Benchmark for CeOBiS2 (P4/nmm)

Lattice constant c: calculated: rev-vdW-DF2 13.47 Å; GGA-PBEsol 13.38 Å | expt.: 13.573 Å (single crystal, 293 K, single-crystal X-ray diffraction); 13.49 Å (single crystal, 295 K, single-crystal X-ray diffraction)
Lattice constant a: calculated: rev-vdW-DF2 3.995 Å; GGA-PBEsol 3.957 Å | expt.: 4.019 Å (single crystal, 293 K, single-crystal X-ray diffraction)